crystal & space group & case & functional & remark & calculated band gap E$_g$ [eV] & measured \\
\hline
Hf$_2$ZrTa$_3$Ti$_6$ & No. 65 & - & r2SCAN+rVV10 & - & 0.0 & - \\
SrMgSe$_2$ & No. 160 & lattice fixed to that of CaMgSe$_2$ & HSE06 hybrid DFT & - & 3.0 & - \\
MnCo$_2$Sn$_3$ & No. 65 & ε$_{biax}$ = +2% in the (100) plane & r2SCAN meta-GGA & - & 0.0 & - \\
ordered In$_{0.25}$Al$_{0.5}$Ga$_{0.25}$As$_{0.25}$Sb$_{0.75}$ & No. 6 & - & HSE06 hybrid DFT & - & 0.8 & - \\
GaAl2As3 & I-4m2 & - & DFT (PBEsol) & - & 1.2 & - \\
MgLa$_2$HfO$_6$ & No. 12 & - & rVV10 & - & 4.2 & - \\
WMo2S2Se4 & Cm & +1.2% uniaxial strain along [010] & HSE06+D3(BJ) & - & 1.4 & - \\
CsRb2Br3 & P-3m1 & on the lattice of CsRb2Cl3 & N12 & - & 4.6 & - \\
silicon carbide (SiC) & No. 44 & (100) biaxial strain, ε$_∥$ = +1.6%, ε$_⊥$ = 0 & GLLB-SC & - & 1.1 & unstrained SiC (3C): band gap = 2.3 eV (indirect; same value listed for 0 K and room temperature) \\
CuAl$_2$Se$_3$I & No. 8 & P = 4 GPa & v2-sregTM & - & 1.5 & - \\
PdSbAs & No. 31 & - & HISS & - & 0.0 & - \\
SrMoSe4 & I41/a & - & HSE06 hybrid DFT & - & 0.9 & - \\
LiInAs & No. 164 & lattice fixed to that of LiInP & HSE06 hybrid DFT & - & 0.7 & - \\
EuAg$_2$Zn$_2$ & No. 139 & lattice fixed to that of CaAg$_2$Zn$_2$ & PBEsol+U & - & 0.0 & - \\
Al$_2$NP & No. 156 & - & r2SCANh & - & 0.5 & - \\
Y$_3$Au$_2$Ga & No. 123 & - & HSE06 hybrid DFT & - & 0.0 & - \\
kawazulite (Bi$_2$Te$_2$Se) & - & +1.8% [11$\bar{2}$0]/[1$\bar{1}$00] shear strain & evGW0@r2SCAN & - & 0.7 & unstrained Bi2Te2Se (kawazulite, rhombohedral tetradymite-type, R-3m): band gap = 0.28 eV (295 K, infrared transmission) \\
Cu$_2$TeI$_6$ & No. 148 & - & HSE06+D3 & - & 2.1 & - \\
ordered Si$_{0.5}$Ge$_{0.5}$ & No. 186 & ε$_{biax}$ = +0.5% in the (10$\bar{1}$0) plane & GFN1-xTB (tight binding) & - & 0.4 & Si0.5Ge0.5 (alloy, amorphous): optical gap = 1.45 eV (film, hydrogenated a-Si,Ge:H, about 50 at.% Ge, glow discharge, Tauc plot) \\
ZrTa$_2$Nb$_2$ & No. 12 & - & HSE06 hybrid DFT & - & 0.0 & - \\
silica (SiO$_2$) & No. 9 & ε$_{biax}$ = -0.8% in the (010) plane & PBEsol+D3 & - & 5.8 & unstrained SiO2 (phase not stated): band gap = 9.0 eV (300 K) \\
ordered Nb$_4$Mo$_{0.5}$W$_{0.5}$ & No. 2 & - & rMS-RPBEl & - & 0.0 & - \\
SnSi7 & R3m & -3% biaxial strain in the (0001) plane & GFN1-xTB (tight binding) & - & 0.0 & - \\
CsY$_2$TlSe$_4$ & No. 187 & uniaxial strain ε = +0.5% along [0001] & M06-SX & - & 2.5 & - \\
ordered Cs$_{0.5}$K$_{1.5}$S$_{0.5}$Se$_{0.5}$ & No. 160 & - & RS-DDH & - & 4.0 & - \\
zirconium tetrachloride (ZrCl$_4$) & No. 121 & - & HSE06+D3 & - & 5.8 & - \\
ordered GaP$_{0.8}$Sb$_{0.2}$ & No. 119 & lattice fixed to that of In$_5$P$_4$Sb & HISS & - & 0.3 & - \\
HfSSe & No. 12 & lattice fixed to that of PtSSe & optPBE-vdW & doubtful: the gap is so narrow that the bands may be crossed or inverted & 0.1 & - \\
nickel orthosilicate spinel & - & (111) biaxial strain, ε$_∥$ = +3%, ε$_⊥$ = 0 & TPSS & - & 1.2 & - \\
AlSe & P63/mmc & - & r2SCAN-L & - & 0.0 & - \\
InGa6Sb5As2 & R3m & - & r2SCAN+D3(BJ) & - & 0.0 & - \\
Y3AlN & Pm-3m & - & TM & - & 0.0 & - \\